Y2CdSe4 [Imma] by DFT-HSE06 => computed minimum direct band gap 1.94 eV, computed electronic band gap E_g with SOC included 1.81 eV
γ-Cu3SbS3 by DFT-HSE06 => computed minimum direct band gap 2.18 eV; vs experimental value: Cu3SbS3 (I-43m): band gap 1.0 eV (approximate)
LiAg3Ti2O6 [C2/m] by DFT-HSE06 => computed minimum direct band gap 2.79 eV, computed electronic band gap E_g with SOC included 2.72 eV
Ge3I4Br2 [C2/m] by DFT-HSE06 => computed minimum direct band gap 2.63 eV
Ca2BCN [Cmcm] by DFT-HSE06 => computed minimum direct band gap 2.46 eV
Li3AlVS4 [P2_1/m] by r2SCAN+rVV10 => computed minimum direct band gap 2.02 eV
RbMgVO4 [Pnma] by DFT-r2SCAN => computed minimum direct band gap 4.28 eV
CsLiO [Cmce] by DFT-HSE06 => computed minimum direct band gap 2.43 eV, computed electronic band gap E_g with SOC included 2.40 eV, crystal density 3.66 g/cm^3, energy relative to competing phases 23 meV/atom
Ag2CuPS4 [P-42_1m] by DFT-HSE06 => computed minimum direct band gap 2.50 eV, computed electronic band gap E_g with SOC included 2.28 eV, crystal density 4.46 g/cm^3, energy relative to competing phases 9 meV/atom
Ga2TeSe [Pmma] by HSE06+D3 => computed minimum direct band gap 0.94 eV, computed electronic band gap E_g with SOC included 0.86 eV, crystal density 5.46 g/cm^3, energy relative to competing phases 19 meV/atom; vs experimental value: GaTe0.5Se0.5 (alloy, monoclinic, C2/m): band gap 1.8 eV (nanostructure, photoluminescence)
SrIn2GeN4 [I-42m] by DFT-HSE06 => computed minimum direct band gap 1.29 eV, computed electronic band gap E_g with SOC included 1.29 eV
Mg4Se3S [I-42m] by r2SCAN+rVV10 => computed minimum direct band gap 3.42 eV